DFT results

TiTaNi in Fddd, orthorhombic / PBE / magnetization M 0.00 μB/atom
V2O5 in I41 / PBE / mean atomic volume 25.2 Å3/atom [observed: V2O5 (Pmmn): volume = 12.80 Å³/atom (292 K, diffraction)]
KZnBi in P-6m2, hexagonal / LDA / crystallographic density D_x 5.53 g/cm³ / density of states at the Fermi level 0.023 per eV per atom
Tl2PbSnS4 in Cc, monoclinic / r²SCAN+rVV10 / enthalpy of formation -0.53 eV per atom
Ni2Mo5Se13 in P-6m2, hexagonal / r2SCAN / calculated bandgap energy 0.00 eV
Sr2PtIrO5 in P4/mmm, tetragonal / r2SCAN / mean atomic volume 13.6 Å3/atom
KNaCrO4 in P3m1, trigonal / r2SCAN / crystallographic density D_x 2.81 g/cm³ / energy above the convex hull of competing phases 18 meV atom⁻¹ / cohesive energy per atom 4.49 eV per atom
NiCuZn3Sb3 in P3m1, trigonal, (0001) face, treated as non-magnetic / r2SCAN / surface energy 0.61 J m⁻²